{"formula": "β-beryllium dihydroxide", "xc": "the RPA on the volume (on PBEsol's orbitals)", "RPA equilibrium volume [Å³ per atom]": 7.44, "measured": "volume 7.38 Å³/atom (diffraction)"}
{"formula": "Cr₅Li₁₃O₁₈", "sg": "C2/c", "xc": "r2SCAN+U+rVV10", "enthalpy of formation [eV per atom]": -2.15}
{"formula": "AlPdGd", "sg": "P-62m", "xc": "GGA-PBE", "enthalpy of formation [eV per atom]": -0.85}
{"formula": "EuTa2O6", "sg": "P4/mmm", "xc": "r2SCAN+U, with Eu²⁺ and U = 5 eV", "energy position of the first unoccupied 4f state from r²SCAN+U [eV]": 12.7, "energy position of the topmost occupied 4f state from r²SCAN+U [eV]": 2.0}
{"formula": "Na2Zn6O7", "sg": "P-6", "xc": "r²SCAN", "density ρ [g/cm³]": 4.72, "ΔE vs. competing phases [meV atom⁻¹]": 150, "cohesion energy [eV per atom]": 3.52}
{"formula": "BaOsIr5P2", "sg": "P4/mmm", "xc": "r²SCAN", "total magnetic moment per atom [μB/atom]": 0.00}
{"formula": "MoVFeO₇", "sg": "P-1", "xc": "PBE+U", "enthalpy of formation [eV per atom]": -2.04}
{"formula": "Cs₂SbBrCl₅", "sg": "I4₁/amd", "xc": "HSEsol", "atomic volume [Å³ per atom]": 32.2}